crystal; symmetry; method; result; experiment
monoclinic La₂SiO₅; -; DFT (r2SCAN); "electron mass (at 2° from c) 1.4 m_e; electron mass (along b) 2.0 m_e; electron mass (at 2° from the normal to the bc plane) 3.4 m_e"; -
InF₃; Pnma; DFT (r2SCAN); volume 11 Å³/atom; InF3 (R-3c): volume 15.19 Å³/atom (diffraction)
MnPtCu₄; C2/m; DFT (r2SCAN); "mean Bader charge (Mn) 0.80 e; mean Bader charge (Pt) -0.88 e; mean Bader charge (Cu) 0.02 e"; -
BaSrPb₂Br₈; Pmmm; r2SCAN+rVV10; "field gradient Vzz (Ba) 1.10 ×10²¹ V/m²; field gradient's asymmetry (Ba) 0.86; quadrupole coupling size (Ba) 6.30 MHz; highest NQR line (Ba) 3.52 MHz; field gradient Vzz (Sr) 0.89 ×10²¹ V/m²; field gradient's asymmetry (Sr) 0.39"; -